Task: estimate the HISS result for trigonal Ni2LaZnAs2 in P-3m1.
Answer: calculated electronic band gap 0.0 eV

Task: estimate the hybrid DFT (HSE06) result for cubic GaPtRuGe in F-43m.
Answer: calculated electronic band gap 0.0 eV

Q: What does GFN1-xTB (tight binding) give for monoclinic B4N2AsP in Pm (under an applied pressure of 4.5 GPa)?
A: The calculated electronic band gap is 1.6 eV.

Q: What does hybrid DFT (HSE06) give for rhombohedral BiAgLi2F6 in R3?
A: The calculated electronic band gap is 5.3 eV.

Task: estimate the optB88-vdW result for rhombohedral In2YNaCl6 in R3 (using the NaScIn2Cl6 cell parameters) (remark: doubtful).
Answer: calculated electronic band gap 3.3 eV

Task: estimate the DFT (PBEsol) result for β-SrCN2 in R-3m.
Answer: calculated electronic band gap 3.2 eV

Task: estimate the PBEsol+D3 result for rhombohedral CaMgS2 in R-3m.
Answer: calculated electronic band gap 2.6 eV

Task: estimate the HSE12s+SOC result for cubic AlAu in P213.
Answer: calculated electronic band gap 0.0 eV
As measured, AlAu (monoclinic B31, P21/m) has a band gap of 0 eV (metallic, no gap).

Q: What does DD-RSH-CAM give for cubic TlLiCs2Cl6 in Fm-3m?
A: The calculated electronic band gap is 4.4 eV.

Task: estimate the hybrid DFT (HSE06) result for lautite (CuAsS) in Pnma (remark: doubtful).
Answer: calculated electronic band gap 0.6 eV

Task: estimate the rev-vdW-DF2 result for orthorhombic RuNbTa in Fmm2.
Answer: calculated electronic band gap 0.0 eV

Q: What does DFT (PBEsol) give for rhombohedral Zn2Rh6Ca3Sr in R3m?
A: The calculated electronic band gap is 0.0 eV.

Q: What does DD-RSH-CAM give for rhombohedral BiTaLi2O6 in R3?
A: The calculated electronic band gap is 4.3 eV.

Task: estimate the hybrid DFT (HSE06) result for monoclinic ScHOSe in P21/m (using the YHOSe cell parameters).
Answer: calculated electronic band gap 2.5 eV

Task: estimate the hybrid DFT (HSE06) result for orthorhombic AlCsSe2 in Ama2.
Answer: calculated electronic band gap 3.7 eV

Q: What does hybrid DFT (HSE06) give for rhombohedral Al3ScInN5 in R3m (using the InGaAl3N5 cell parameters)?
A: The calculated electronic band gap is 2.8 eV.

Task: estimate the hybrid DFT (HSE06) result for trigonal AlIn2NSb2 in P3m1 (under an applied pressure of 2 GPa).
Answer: calculated electronic band gap 0.0 eV

Q: What does hybrid DFT (HSE06) give for monoclinic Pb5GeSe6 in C2/m?
A: The calculated electronic band gap is 0.7 eV.

Q: What does HISS give for orthorhombic AlY2N3 in Immm ((010) plane strained biaxially by +2.4%, remaining dimensions unchanged)?
A: The calculated electronic band gap is 2.2 eV.

Task: estimate the rSCAN result for BaCN2 in R-3m.
Answer: calculated electronic band gap 3.1 eV

Q: What does DFT (r2SCAN) give for monoclinic Ag2BaGeS2Te2 in C2?
A: The calculated electronic band gap is 0.7 eV.

Task: estimate the DD-RSH-CAM result for rhombohedral ordered CaS0.5Se0.5 in R-3m.
Answer: calculated electronic band gap 3.7 eV

Task: estimate the HSE12 result for rhombohedral TiAl2CaO6 in R3.
Answer: calculated electronic band gap 5.5 eV

Q: What does hybrid DFT (HSE06) give for zinc blende magnesium sulfide?
A: The calculated electronic band gap is 4.6 eV.

Q: What does r²SCAN-L give for orthorhombic Zn3CdSe3Te in Pmm2 (uniaxial strain ∥ [010]: -1.2%)?
A: The calculated electronic band gap is 1.0 eV.

Q: What does hybrid DFT (HSE06) give for orthorhombic ZnCdSeTe in I212121?
A: The calculated electronic band gap is 1.6 eV.

Q: What does hybrid DFT (HSE06) give for monoclinic ordered Ta5Mo0.5W0.5 in C2/m (ε_biax = -1.5% in the (001) plane)?
A: The calculated electronic band gap is 0.0 eV.

Q: What does r²SCAN+D3(BJ)-ATM give for cubic SnMg4GeO8 in F-43m?
A: The calculated electronic band gap is 3.4 eV.

Task: estimate the DSH result for monoclinic Te2AsPI2 in Pm.
Answer: calculated electronic band gap 1.2 eV

Task: estimate the HISS result for CdHg2ZnTe4 in Pm.
Answer: calculated electronic band gap 1.1 eV

Q: What does hybrid DFT (HSE06) give for hexagonal Nb4B2SnP in P-6m2?
A: The calculated electronic band gap is 0.0 eV.

Task: estimate the HISS+SOC result for orthorhombic TaYN2O in Pmc21.
Answer: calculated electronic band gap 3.0 eV
Experimentally, TaYN2O (alloy, Pnma) has a band gap of 2.1 eV (diffuse reflectance).